Calculations on cubic perovskite barium zirconate with r2SCAN meta-GGA yield a mean atomic volume of 15 Å³/atom. Experimentally, it has a volume of 14.73 Å³/atom (diffraction).
Calculations on GeSiO$_4$ (#5) (pressure: 12 GPa) with GGA-PBE yield a theoretical band gap of 4.2 eV.
With rigid-ion Morse (force field), we obtain for GeSnO$_4$ (#65) (-1.5% [010] uniaxial strain) a mean atomic volume of 11 Å³/atom.
Calculations on Pb2BiTaO6 (Pmna) with vdW-DF-C09 yield a bulk modulus of 122 GPa.
Calculations on CaZnAsI (Pmm2) with PBE+D3(BJ) (remark: doubtful) yield a hole effective mass (harmonic mean over directions) of 1.746 mₑ.
With GGA-PBE, we obtain for CoMnNiS4 (Imma) a theoretical band gap of 0.0 eV.
With PBE+D3(BJ), we obtain for Hf2Se3Te (P3m1) a crystal density of 7.905 g/cm3, an average nearest-neighbor distance of 2.698 Å, a lattice parameter along the a axis of 3.742 Å, a unit-cell edge length c of 12.50 Å and a mean bond length between the Hf site and its 6 nearest neighbours of 2.718 Å.
With GGA-PBEsol, we obtain for PbLaAlO$_4$ (#107) a C13 of 120.0 GPa, a C33 of 223.1 GPa, a C44 of 46.75 GPa, a ν$_{VRH}$ of 0.325, a polycrystalline longitudinal elastic wave velocity v$_l$ of 5.435 km s⁻¹ and an aggregate shear-wave velocity V$_S$ of 2.765 km s⁻¹.
With PET-OMat-S (machine-learned potential), we obtain for Ag$_{11}$CuSn$_4$ (#38) a frequency of the lowest Γ-point optical mode (negative values denote imaginary frequencies) of 34.78 1/cm.
Calculations on simple cubic bismuth (pressure: 0.5 GPa) with RPBE yield a mean atomic volume of 36 Å³/atom. In experiments on Bi (R-3m) at ambient pressure, the volume is 35.38 Å³/atom (diffraction).
With GGA-PBEsol, we obtain for SrSeO$_3$ (strontium selenite) (#11) a lattice parameter along the a axis of 4.414 Å, a b lattice parameter of 5.474 Å, a unit-cell edge length c of 6.522 Å, a crystal density of 4.737 g/cm3, an average nearest-neighbor distance of 1.889 Å and a β angle of the conventional unit cell of 107.3 degrees. In the lab, it shows a = 6.57, b = 5.475, c = 4.455 Å (295 K, combined X-ray and neutron powder diffraction, on the paper's own axes).
With PET-OMat-S (machine-learned potential), we obtain for CrMn$_2$ (#69) a formation enthalpy of 0.0 eV/atom.
With PET-OMat-S (machine-learned potential), we obtain for HfZr$_3$CN$_3$ (#38) a bulk modulus of 235 GPa.
With PET-OMat-S (machine-learned potential), we obtain for ZrTiN$_2$ (#123) ([001] axis strained by +1%, remaining dimensions unchanged) a total energy per atom referenced to zero strain of 1.682 meV/atom and a uniaxial stress (tension positive) of 4.733 GPa.
With r2SCAN meta-GGA, we obtain for Sr3CdIrO6 (R-3c) (+1.6% biaxial strain in the (0001) plane) (remark: doubtful) a density of electronic states g(E) within roughly 0.4 eV on either side of the Fermi level of 0.294 states/eV per atom and a spin polarization around the Fermi energy of -72.94 %.
Calculations on MgCdSSe (#160) with PET-OMAD-S (machine-learned potential) yield a formation enthalpy of -0.9 eV/atom.
Calculations on InBPAs (#156) (+1.6% equibiaxial strain in (10-10), other strain components zero) with DFT-LDA yield a density of electronic states g(E) within roughly 0.2 eV on either side of the Fermi level of 0.093 states/eV per atom, a total energy per atom referenced to zero strain of 6.388 meV/atom and an average in-plane stress (σ$_{xx}$ + σ$_{yy}$)/2 (tensile > 0) of 3.577 GPa.
Calculations on a 2D sheet of PbBi$_2$Se$_4$ (in-plane uniaxial ε = +1%, ⊥ shortest lattice translation) with WC yield a CBM depth below vacuum of 5.1 eV.
Calculations on t-hafnia (biaxial ε$_∥$ = -1%, (110) plane) with GW (G0W0 from PBE) yield a theoretical band gap of 6.3 eV. In experiments on unstrained HfO2 (monoclinic, P21/c), the band gap is 5.7 eV.
With GGA-PBE, we obtain for LuAgPF (R3m) a mean atomic volume of 17 Å³/atom.
Calculations on Co4HfTaSi4 (Cmmm) with RPBE yield a mean atomic volume of 13 Å³/atom.
With GGA-PBEsol, we obtain for In$_4$SbAs$_3$ (#215) (biaxial ε$_∥$ = +2%, (001) plane) (remark: without LO-TO splitting) a highest optical phonon frequency at Γ of 199 1/cm.
Calculations on GeSi$_4$C$_5$ (#8) (pressure: 12 GPa) with GFN1-xTB (tight binding) yield a theoretical band gap of 2.0 eV.
With GGA-PBEsol, we obtain for Pb$_2$Hg$_2$Se$_3$Te (#6) a mean bond length between the Pb site and its 4 nearest neighbours of 3.021 Å.
With HSE06@PBE, we obtain for AgAl$_5$Se$_8$ (#216) (biaxial ε$_∥$ = -3%, (001) plane) a theoretical band gap of 1.8 eV.
Calculations on Hf$_2$Ti$_2$N$_3$ (#160) with GGA-PBEsol (remark: doubtful) yield a magnetic moment per atom of 0.1 μB/atom.
With HSE06 hybrid DFT, we obtain for GaAl$_3$P$_3$As (#25) (using the InAl$_3$P$_3$As cell parameters) a theoretical E$_g$^dir of 2.331 eV.
With GGA-PBE, we obtain for EuSnN$_2$ (#156) (biaxial ε$_∥$ = +0.8%, (0001) plane) a strain perpendicular to the (0001) plane of -0.988 %.
With DFT-LDA, we obtain for strontium carbide-II ([001] axis strained by -3%, remaining dimensions unchanged) a theoretical E$_g$^dir of 2.069 eV.
Calculations on Pb$_3$SnTi$_2$O$_9$ (#123) with r2SCAN meta-GGA yield a mean atomic volume of 13 Å³/atom.
Calculations on Mn$_2$BiCl (#187) with r2SCAN meta-GGA yield a theoretical E$_g$^dir of 0.475 eV.
With GGA-PBE, we obtain for LiCuO (#67) an elastic Debye temperature θ$_D$ of 235.9 K.